{"compound": "Bi3SbSe2Te4", "space_group": "Pm, monoclinic", "system": "biaxial ε∥ = +1%, (010) plane", "method": "HSE06+D3", "calculated band gap [eV]": 0.65}
{"compound": "LiLa2NbO6", "space_group": "P2_1/c, monoclinic", "method": "DFT-PBEsol", "minimum optical phonon frequency ω_min at the Γ point (imaginary modes negative) [cm-1]": 69.00, "⟨ε∞⟩": 5.028, "direction-averaged n(0)": 2.242}
{"compound": "Co5GaAl4", "space_group": "P4/mmm, tetragonal", "method": "PET-OMat-S (machine-learned potential)", "modulus of rigidity (Hill average) [GPa]": 92.40, "VRH Young's modulus [GPa]": 235.7, "elastic modulus C11 [GPa]": 246.0, "elastic modulus C12 [GPa]": 139.4, "elastic modulus C13 [GPa]": 138.8, "elastic modulus C33 [GPa]": 247.6}
{"compound": "In2Ga5P5Sb2", "space_group": "R3m", "system": "at 0.5 GPa", "method": "DFT (r2SCAN)", "calculated band gap [eV]": 0.00}
{"compound": "bismuth oxyselenide (Bi2O2Se)", "space_group": "I4/mmm, tetragonal", "system": "+0.75% shear, axes [001] and [100]", "experiment": "unstrained Bi2O2Se (tetragonal anti-ThCr2Si2 type, I4/mmm): electron mass 0.17 m_e (single crystal, in the basal plane, Shubnikov-de Haas)", "method": "LAK", "electron band mass [m_e]": 0.20}
{"compound": "NbCrP", "space_group": "P-62m, hexagonal", "method": "DFT-PBEsol", "ΔEf [eV atom⁻¹]": -0.82}
{"compound": "MgCdSn4O6", "space_group": "Pm, monoclinic", "system": "biaxial ε∥ = +1%, (001) plane", "method": "MACE-MPA-0+D3(BJ) (machine-learned potential)", "average volume per atom [Å³/atom]": 17.5}
{"compound": "Sc2Fe7", "space_group": "C2/m, monoclinic", "method": "PET-OMat-S (machine-learned potential)", "modulus of rigidity (Hill average) [GPa]": 48.62, "VRH Young's modulus [GPa]": 126.2, "Voigt-Reuss-Hill Poisson ratio ν_VRH": 0.298, "polycrystalline longitudinal sound velocity [km/s]": 5.048, "vt (polycrystal) [km/s]": 2.707, "θD from elastic constants [K]": 379.2}
{"compound": "MgMnCu2N", "space_group": "P4/mmm, tetragonal", "method": "DFT (LDA)", "remark": "not the ground state; doubtful: it includes the strain energy of another functional's geometry", "ΔEf [eV atom⁻¹]": 0.03}
{"compound": "UCu2", "space_group": "Cmcm", "method": "optPBE-vdW", "remark": "doubtful: the cell isn't fully relaxed", "magnetic moment per atom [Bohr magnetons per atom]": 0.00}
{"compound": "m-hafnia", "system": "-2.25% (001) biaxial strain, out-of-plane dimension fixed", "experiment": "unstrained HfO2 (monoclinic, P21/c): highest zone-centre phonon 774 cm⁻¹ (highest Raman-active mode, Raman spectroscopy)", "method": "DFT-PBEsol", "remark": "without LO-TO splitting", "highest-frequency Γ mode without LO–TO splitting [cm-1]": 815}
{"compound": "CaMnSb2", "space_group": "P4/nmm, tetragonal", "method": "SevenNet-l3i5 (machine-learned potential)", "average volume per atom [Å³/atom]": 25.2}
{"compound": "cuprous aluminate (CuAlO2)", "space_group": "R3m, rhombohedral", "experiment": "CuAlO2 (R-3m): volume 10.04 Å³/atom (diffraction)", "method": "DFT-PBEsol", "average volume per atom [Å³/atom]": 11.0}
{"compound": "calcium iridate (CaIrO3)", "space_group": "P6_322, hexagonal", "system": "+1.5% (0001) biaxial strain, out-of-plane dimension fixed", "experiment": "unstrained CaIrO3 (post-perovskite, Cmcm): band gap 0.34 eV (resistivity)", "method": "DFT-PBEsol", "calculated band gap [eV]": 0.00}
{"compound": "Na2CdBr4", "space_group": "Cmmm", "method": "hybrid DFT (HSE06)", "calculated Eg^dir [eV]": 4.392, "median of the energy distribution of optical transitions [eV]": 9.495}
{"compound": "Ti3CrTe6", "space_group": "R-3, rhombohedral", "method": "DFT (r2SCAN)", "ΔEf [eV atom⁻¹]": -0.76}
{"compound": "α-CsReO4", "space_group": "I41/amd", "system": "at 6 GPa", "method": "DFT-PBEsol", "average volume per atom [Å³/atom]": 17.5}
{"compound": "HfTiMoS6", "space_group": "R3, rhombohedral", "method": "r2SCAN+rVV10", "DOS near EF (about ±0.2 eV) [states/eV per atom]": 0.316, "electron spin polarization in an energy window around EF [%]": 97.28, "largest atomic spin magnetic moment [μB]": 1.401}
{"compound": "germanium tetrachloride (GeCl4)", "space_group": "C2/c, monoclinic", "method": "HSE06+D3", "electron band mass [m_e]": 1.01}
{"compound": "SrCuSb", "space_group": "P63/mmc", "method": "hybrid DFT (HSE06)", "average volume per atom [Å³/atom]": 26.3}
{"compound": "Nb3MoRu2", "space_group": "P4/mmm", "method": "MACE-MPA-0 (machine-learned potential)", "remark": "without LO-TO splitting", "highest-frequency Γ mode without LO–TO splitting [cm-1]": 223}
{"compound": "MgCd4S3Te2", "space_group": "R3m", "system": "-1.5% uniaxial strain along [0001]", "method": "MACE-MPA-0+D3(BJ) (machine-learned potential)", "strain energy Es [meV atom⁻¹]": 1.045, "applied uniaxial stress (σ > 0 for tension) [GPa]": -0.766}
{"compound": "CaSc2FeSe6", "space_group": "R-3", "method": "SCAN", "DOS near EF (about ±0.2 eV) [states/eV per atom]": 0.547, "electron spin polarization in an energy window around EF [%]": 37.74, "largest atomic spin magnetic moment [μB]": 3.625}
{"compound": "Ga5Al3Te3Se5", "space_group": "P3m1, trigonal", "system": "external pressure of 1 GPa", "method": "HSE06+D3", "calculated band gap [eV]": 1.13}